Calculated properties

trigonal Ga2HfTe4 in P3m1, no. 156 by r²SCAN+D4 → net spin moment 0.00 μB per atom
Tl2TeSe4 in C2/m by r²SCAN+rVV10 → mass per unit volume 6.94 g/cm3, ΔE vs. competing phases 5 meV atom⁻¹, cohesive energy E_c 2.80 eV atom⁻¹
tetragonal Rb2HgCl4 in I4/mmm, no. 139 by r²SCAN+rVV10 → average volume per atom 31.8 Å3/atom
tetragonal CrSbO4 in P-421m, no. 113 by r²SCAN+U+rVV10 → ΔE_f -2.00 eV atom⁻¹
rhombohedral Cs3Mo2I9 in R3m, no. 160 by r²SCAN+rVV10 → average volume per atom 41.2 Å3/atom; vs experiment: Cs3Mo2I9 (P63/mmc): volume 40.18 Å³/atom (diffraction)
Cr3GeO6 in R-3 by r²SCAN+U → mass per unit volume 4.86 g/cm3, ΔE vs. competing phases 20 meV atom⁻¹
1111-type SrFeAsF by r2SCAN meta-GGA → mass per unit volume 5.37 g/cm3, ΔE vs. competing phases -41 meV atom⁻¹, cohesive energy E_c 4.59 eV atom⁻¹
cubic CsCu3Se3 in Pm-3n, no. 223 by r²SCAN+rVV10 → mass per unit volume 5.95 g/cm3, cohesive energy E_c 3.59 eV atom⁻¹, total density of states (TDOS) at E_F 0.643 per eV per atom
Rb2BaW2O8 in R-3m by r2SCAN meta-GGA → net spin moment 0.00 μB per atom
trigonal Cs3Sc2Br9 in P-3m1, no. 164 by r²SCAN+rVV10 → mass per unit volume 4.28 g/cm3, cohesive energy E_c 3.78 eV atom⁻¹
monoclinic Cs5Co3O8 in C2, no. 5 by r²SCAN+U → average volume per atom 21.4 Å3/atom
monoclinic ordered Ta0.5Nb0.5SBr in Cm, no. 8 by optB86b-vdW → ΔE_f -1.07 eV atom⁻¹
orthorhombic Rb2PdI5 in Cmmm, no. 65 by r²SCAN+rVV10 → calculated bandgap energy 0.00 eV
LaWN3 in C2/m, no spin by r2SCAN meta-GGA → ΔE_f -1.12 eV atom⁻¹
hexagonal CrOs4 in P63/mmc, no. 194 by r2SCAN meta-GGA → ΔE_f 0.08 eV atom⁻¹
tetragonal HAsO3 in P42nm, no. 102 by r²SCAN+rVV10 → average volume per atom 8.1 Å3/atom